Computed values

| formula | symmetry | theory | result | experimental value |
|---|---|---|---|---|
| ScOCl | Pmmn | DFT-HSE06 | calculated least direct gap 6.00 eV | - |
| RbLu2F7 | P63/m | DFT-HSE06 | calculated least direct gap 9.17 eV | - |
| K2HgTe | Fm-3m | DFT-HSE06 | calculated least direct gap 2.38 eV | - |
| Mg2SiO4 | Fd-3m | DFT-r2SCAN | calculated least direct gap 5.96 eV | Mg2SiO4 (forsterite, Pnma): band gap = 8.4 eV (single crystal) |
| CuBS2 | C222 | DFT-HSE06 | calculated least direct gap 2.90 eV | CuBS2 (I-42d): band gap = 3.61 eV (powder, UV-Vis diffuse reflectance) |
| KMnF6 | C2/m | r2SCAN+U | calculated least direct gap 0.26 eV | - |
| VMoCl6 | P-62m | r2SCAN+U+rVV10 | calculated least direct gap 1.61 eV | - |
| LuAlO3 | R3c | DFT-HSE06 | calculated least direct gap 7.02 eV; density 8.27 g/cm³ | LuAlO3 (perovskite, Pnma): density = 8.3 g/cm³ (single crystal, Ce-activated) |
| LiYOTe | P4/nmm | r2SCANh | calculated least direct gap 3.28 eV; calculated band gap with spin-orbit coupling 2.45 eV; density 5.14 g/cm³; energy above competing phases 45 meV/atom | - |
| SrBeP4O12 | C2 | DFT-HSE06 | calculated least direct gap 7.18 eV; density 2.57 g/cm³; energy above competing phases 46 meV/atom | - |
| NaMo2O4 | P-1 | r2SCAN+rVV10 | calculated least direct gap 0.75 eV | - |
| Cs2O | Fm-3m | DFT-HSE06 | calculated least direct gap 2.96 eV | Cs2O (R-3m): smallest direct gap = 2.2 eV (powder, 4.2 K, optical absorption) |